Simulation summary

* AlGa$_2$ScN$_4$ (space group Pm), ε_[010] = -1%, uniaxial: DFT-PBE calculated band gap 2.58 eV
* cubic BaZrO3 (space group Pm-3m), -1.2% uniaxial strain along [111]: DFT-PBEsol volume per atom 14.6 Å³ per atom; vs experimental value: unstrained BaZrO3 (Pm-3m): volume = 14.73 Å³/atom (diffraction)